Na3LuSi2O7 (P63/m): theory against experiment

### Volume
| source | value | notes |
|---|---|---|
| r2SCAN | 13.24 Å³/atom | calculated |
| measured | 13.41 Å³/atom | diffraction |